Calculated properties

r2SCAN+SOC predicts that ZnTl2SnP4 [No. 121] has a ΔEf of -0.06 eV per atom. MACE-MPA-0+D3(BJ) (machine-learned potential) predicts that kawazulite (Te2Bi2Se) has a ΔEf of -0.34 eV per atom. When it is measured, the formation enthalpy is -102 kJ/mol (at 298 K, by electromotive force measurements). SevenNet-0 (machine-learned potential) predicts that Tl3H2F [I4/mmm] has a ΔEf of -0.24 eV per atom. PET-OMAD-S (machine-learned potential) predicts that NbRu2Mo3 [Amm2] has a ΔEf of 0.03 eV per atom. SevenNet-0 (machine-learned potential) predicts that TiPt5 [Cmmm] has a ΔEf of -0.63 eV per atom. r2SCAN predicts that La2Co2I [No. 187] has a ΔEf of -0.61 eV per atom. r2SCAN+D3(BJ) predicts that ScTaO4 [No. 109] has a ΔEf of -3.48 eV per atom. HSE06 predicts that Rh2Ga2Sn [P-3m1] has a ΔEf of -0.63 eV per atom. PBEsol predicts that Na4Mg2Zn2SbAs3 [No. 42] has a ΔEf of -0.34 eV per atom. PBEsol predicts that Ca2HgGe [No. 225] has a ΔEf of -0.65 eV per atom. RPA@r2SCAN predicts that ZrTi5O6 [No. 189] has a ΔEf of -2.71 eV per atom. WC predicts that RhNiCu2 [No. 225] has a ΔEf of 0.15 eV per atom. r2SCAN predicts that Ga3BSb4 [No. 160] has a ΔEf of 0.03 eV per atom. MACE-MPA-0 (machine-learned potential) gives YZr2Au [No. 99] a ΔEf of -0.32 eV per atom. PBEsol predicts that In6P3NSb2 [No. 156] has a ΔEf of 0.04 eV per atom. PBEsol predicts that Mg6ZnSe3Te4 [No. 160] has a ΔEf of -0.91 eV per atom.